Simulation summary

According to HSE06 hybrid DFT, Na substituting for Al (1-fold site) in rhombohedral Al4C3 (R-3m) (6.25% Na) (remark: doubtful: the moment doesn't fit the electron count, so bands are partly filled on this k-mesh) has a calculated widest gap near the Fermi level of 1.552 eV, a calculated gap between filled and empty levels of 0.000 eV, a net spin moment of the cell of 1 μB and a largest spin moment on one atom of 0.333 μB. Measurements on undoped Al4C3 (R-3m) find a band gap of 2.3 eV (single crystal, optical absorption).

According to mBEEF, Ti at the Zr position in Hf3Zr3VBi2 (No. 157) (1 out of 9) (remark: doubtful: the cells may differ in a second way, such as a distortion that only some of them made, so their differences needn't come from the stated change) has a density of states within about 0.4 eV of the Fermi level of 0.790 states/eV per atom.

At the vdW-DF2 level, TaPd5Al4 (No. 123) shows a density of states within about 0.2 eV of the Fermi level of 0.435 states/eV per atom.

According to HISS, the (110) surface of AuAg5 (P4/mmm) (4.1 Å film) has a calculated band gap of 0.00 eV.